Computed values

TlSiP (space group No. 160) was studied in OFR2, where its volume equals 24.4 Å³ per atom.
CsBiH (space group No. 12) was studied in PET-MAD-S 1.6 (machine-learned potential), where its volume equals 37.9 Å³ per atom.
Within PET-OMat-S (machine-learned potential), Ir2Rh4Al3Ge3 (space group No. 47) is found to have a volume of 14.1 Å³ per atom.
Fe6CSi2 (space group No. 189) (FM) was studied in DFT (PBEsol), where its volume equals 10.2 Å³ per atom.
Ge2SiN4 (space group I-42d) (-1% uniaxial strain along [001]) was studied in HSE06 hybrid DFT, where its volume equals 10.6 Å³ per atom.
Within vdW-DF3-opt1, Zr2PtS6 (space group No. 164) is found to have a volume of 20.7 Å³ per atom.
Within SevenNet-l3i5 (machine-learned potential), EuAgTeF (space group P4/nmm) is found to have a volume of 22.7 Å³ per atom.
SnB2VO6 (space group No. 148) (-1.6% strain applied along the [0001] axis) was studied in DFT (PBEsol), where its volume equals 10.6 Å³ per atom.
Within PET-OMat-S (machine-learned potential), MoMnAs (space group No. 129) (+3% strain applied along the [100] axis) is found to have a volume of 15.7 Å³ per atom.
Sc2Y2GaN5 (space group R-3m) was studied in r2SCAN meta-GGA, where its volume equals 12.3 Å³ per atom.
Within MACE-MPA-0 (machine-learned potential), GaInPAs (space group P2221) is found to have a volume of 25.1 Å³ per atom.
NaCuI6 (space group P-1) was studied in r²SCAN+SOC, where its volume equals 43.2 Å³ per atom.
KVS2O8 (space group C2/m) was studied in DFT (PBEsol), where its volume equals 13.8 Å³ per atom.
GeAs4STe6 (space group P-3m1) (+1% biaxial strain in the (0001) plane) was studied in SCAN+rVV10, where its volume equals 26.6 Å³ per atom.
K3AlF6 (space group No. 148) was studied in PET-MAD-S 1.6+D3(BJ) (machine-learned potential), where its volume equals 15.2 Å³ per atom.
Within PBEsol+D3(BJ), BaS (space group No. 186) is found to have a volume of 36.2 Å³ per atom. Experiment gives BaS (Fm-3m) a volume of 32.58 Å³/atom (diffraction).
VTiMoS6 (space group No. 156) was studied in r²SCAN+D3(BJ), where its volume equals 18.0 Å³ per atom.
W2CrSe4Te2 (space group No. 156) was studied in rev-vdW-DF2, where its volume equals 22.3 Å³ per atom.
Within MACE-MPA-0 (machine-learned potential), YRu3AlSn (space group No. 187) is found to have a volume of 18.1 Å³ per atom.
Within HSE06+D3, C6H18Si2Se (space group No. 15) is found to have a volume of 10.3 Å³ per atom.
Within r2SCAN meta-GGA, Ir2PtPd (space group No. 123) is found to have a volume of 14.6 Å³ per atom.
C10H8I2N2Pt (space group No. 15) was studied in rVV10, where its volume equals 12.8 Å³ per atom. Experimentally, it has a volume of 13.24 Å³/atom (295 K, diffraction).
Ca2IrO4 (space group No. 64) (under an applied pressure of 8 GPa) was studied in r2SCAN meta-GGA, where its volume equals 12.2 Å³ per atom. As measured, Ca2IrO4 (P-62m) at ambient pressure has a volume of 11.70 Å³/atom (diffraction).
rutile SnO2 (space group P42/mnm) was studied in HSE06 hybrid DFT, where its volume equals 12.1 Å³ per atom. In the lab, it shows a volume of 11.92 Å³/atom (diffraction).
SiCl4 (space group No. 217) was studied in vdW-DF3-opt2, where its volume equals 31.7 Å³ per atom.
InF3 (space group No. 167) ((0001) in-plane biaxial strain of -2%) was studied in MACE-MPA-0+D3(BJ) (machine-learned potential), where its volume equals 14.9 Å³ per atom. In experiments on unstrained InF3 (R-3c), the volume is 15.19 Å³/atom (diffraction).
NbWS3Se (space group No. 156) was studied in r²SCAN+D3(BJ), where its volume equals 19.3 Å³ per atom.
Ti2Nb7 (space group No. 12) (under an applied pressure of 2 GPa) was studied in r²SCAN+SOC, where its volume equals 17.6 Å³ per atom.
Within DFT (PBEsol), Hf5ZrSe3 (space group No. 146) is found to have a volume of 20.5 Å³ per atom.
Pb4Cu4TeSSe4 (space group P-1) was studied in r2SCAN meta-GGA, where its volume equals 23.8 Å³ per atom.
Cu7Sn3 (space group No. 12) (-1.5% strain applied along the [001] axis) was studied in r2SCAN meta-GGA, where its volume equals 14.8 Å³ per atom.
Within DFT (PBEsol), Cu4AlGa2BS8 (space group C2) (-1% biaxial strain in the (001) plane) is found to have a volume of 16.8 Å³ per atom.